Simulation summary

Br5 Cs1 Ge2 (space group No. 8) by HSE06+D3 => theoretical smallest direct band-gap energy Eg,dir 2.06 eV, density 4.29 g/cm^3
Li2 N2 Na1 Ni2 (space group No. 65) by r²SCAN+rVV10 => energy width ΔE of the transparent range above the lowest plasmon resonance 0.36 eV, hyperbolic window width ΔE 2.78 eV, C*ab 1, color coordinate L* 73, CIE a* -1, CIE b* 0.00
B2 Ba1 Hf1 O6 (space group No. 148) by r²SCAN, Reuss's bound at 300 K => bulk modulus in the Reuss approximation at T = 300 K from the r2SCAN meta-GGA 83 GPa
Cs1 O3 S2 (space group No. 5), gap: G0W0 by the Bethe-Salpeter equation (on r²SCAN's bands) => lowest singlet exciton binding energy from the Bethe–Salpeter equation 2.681 eV, energy separation from S1 to the first bright excitonic state 1190 meV, energy difference ΔE between the first non-dark singlet state and the lowest singlet state 306 meV, total oscillator strength density of the lowest-lying bright exciton 0.88 per nm³, oscillator strength of the first bright exciton along its strongest polarization direction 2.6 per nm³, energy of the lowest singlet exciton relative to the lowest triplet 606.3 meV
Cl3 In1 (space group No. 12) by r²SCAN+rVV10 => volume per atom 26.3 A^3/atom
Mo2 P1 V1 (space group No. 121) by DFT-r2SCAN => density 8.18 g/cm^3, energy above the lowest-energy combination of other phases 20 meV per atom, cohesive energy of the solid 5.32 eV atom⁻¹, N(EF) 0.55 per eV per atom
Ge1 Li2 Zn1 (space group No. 194) by DFT-PBEsol => ρ(300 K) 21.8 micro-ohm cm
SnNbS2 (space group P63/mmc) by r²SCAN+rVV10 => volume per atom 20.9 A^3/atom; vs measured: volume = 20.78 Å³/atom (diffraction)
Au3 Cs1 (space group No. 166) by DFT-PBEsol => formation enthalpy -0.19 eV atom⁻¹
Li1 O9 W3 (space group No. 164) by DFT-r2SCAN => volume per atom 12.8 A^3/atom
Hf1 O35 Ta15 (space group No. 38), wavelength: 633, thickness: 10 by DFT-PBEsol => minimum plasma frequency over polarization directions 0.01 eV, second-highest principal plasma energy divided by the highest 0.99, energy width ΔE of the transparent range above the lowest plasmon resonance 1.00 eV, reflectivity at 633 nm 27 %, Q_LSP (−ε′/ε″) at 633 nm 0.00, color coordinate L* 42
Al1 Sc2 Tc1 (space group No. 123) by DFT-r2SCAN => formation enthalpy -0.35 eV atom⁻¹